Lattice constant c, by material and method

### γ-LiFeO2
| source | value | notes |
|---|---|---|
| r²SCAN | 8.554 Å | calculated |
| lab | 8.759 Å | tetragonal α-LiFeO2 structure |
| lab | 8.749 Å | X-ray powder diffraction |

### La3AgGeS7 (P63)
| source | value | notes |
|---|---|---|
| PBE | 5.898 Å | calculated |
| r²SCAN | 5.875 Å | calculated |
| lab | 5.84 Å | hexagonal |
| lab | 5.85 Å | hexagonal |

### D023 HfAl3 (I4/mmm)
| source | value | notes |
|---|---|---|
| PBE0 | 17.12 Å | calculated |
| LDA | 16.89 Å | calculated |
| r²SCAN | 17.05 Å | calculated |
| PBEsol | 17.05 Å | calculated |
| revPBE | 17.29 Å | calculated |
| revTPSS | 17.04 Å | calculated |
| PBE | 17.2 Å | calculated |
| HSE06 | 17.12 Å | calculated |
| lab | 17.157 Å | diffraction |
| lab | 17.14 Å | powder X-ray diffraction |
| lab | 17.15 Å | X-ray diffraction |

### PbO (P4/nmm)
| source | value | notes |
|---|---|---|
| r²SCAN0 | 5.445 Å | calculated |
| LDA | 4.891 Å | calculated |
| PBEsol | 5.088 Å | calculated |
| HSE06 | 5.628 Å | calculated |
| r²SCAN | 5.333 Å | calculated |
| HSEsol | 5.22 Å | calculated |
| PBE0 | 5.594 Å | calculated |
| PBE | 5.616 Å | calculated |
| lab | 4.999 Å | 77 K, diffraction |
| lab | 5.025 Å | tetragonal |
| lab | 5.02 Å | α, tetragonal |
| lab | 5.026 Å | 300 K, diffraction |